Simulation summary

1. LiRh2Si2 (P4/mbm): rSCAN mean atomic volume 13 Å3/atom
2. NbMo3S4Se4 (P3m1): GFN1-xTB (tight binding) bulk modulus K 51 GPa
3. Cu2GaAlTe4 (I-4), +2.4% uniaxial strain along [100], other dimensions held: PBE+D3(BJ) (remark: doubtful: the gap is so narrow that the bands may be inverted) direction-averaged hole mass mh (harmonic mean) 0.097 mₑ
4. Cd2Hg2S3Se (Cm): Stillinger-Weber (force field) VRH shear modulus G 30.29 GPa, aggregate Young's modulus Y (VRH) 77.95 GPa, VRH Poisson's ratio 0.287, polycrystalline longitudinal sound velocity 3.956 km s⁻¹, transverse acoustic velocity vT in polycrystalline form 2.164 km s⁻¹, θD^el 243.4 K
5. Ti4ZnPbC2 (P-6m2), uniaxial strain ε = -2% along [11-20]: GGA-PBE energy relative to the unstrained structure 4.750 meV atom⁻¹, uniaxial stress (+ tensile, − compressive) -5.110 GPa
6. Nb2CN (C2/m), (001)-plane biaxial strain: -4.5%: PET-OMat-S (machine-learned potential) mean atomic volume 11 Å3/atom
7. PtZnAl2 (P-3m1): PET-OMAD-S (machine-learned potential) (remark: without LO-TO splitting) top zone-centre optical mode 269 cm-1
8. Heusler VFe2Al, (110)-plane biaxial strain: -1%: WC mean atomic volume 11 Å3/atom
9. MoReSn2S8 (P3m1), +2.4% uniaxial strain along [11-20], other dimensions held: rev-vdW-DF2 N(E) within ~0.4 eV of EF 0.228 states/eV per atom
10. Ag3Zn (Pm-3m): r2SCAN meta-GGA N(E) within ~0.2 eV of EF 0.257 states/eV per atom, ⟨vF⟩ 13.12 10⁵ m/s
11. AlB2N3 (R32): PET-OMAD-S (machine-learned potential) mean atomic volume 9 Å3/atom
12. anatase TiO2 (I4_1/amd), (001)-plane biaxial strain: +2.4%, cell clamped out of plane: GFN1-xTB (tight binding) energy relative to the unstrained structure 12.17 meV atom⁻¹, mean in-plane stress (negative in compression) 7.430 GPa
13. CdCoSe2 (R3m): PET-OMat-S (machine-learned potential) ΔHf -0.2 eV atom⁻¹
14. rock salt GeSe: rSCAN mean atomic volume 22 Å3/atom; vs experiment: GeSe (Pnma): volume = 22.57 Å³/atom (diffraction)
15. AlB5N4P2 (P3m1): rVV10 mean atomic volume 12 Å3/atom
16. CuCo2 (P-3m1): PET-OMat-S (machine-learned potential) elastic stiffness coefficient c44 64.66 GPa, VRH Poisson's ratio 0.306, polycrystalline longitudinal sound velocity 5.563 km s⁻¹, transverse acoustic velocity vT in polycrystalline form 2.941 km s⁻¹, θD^el 437.8 K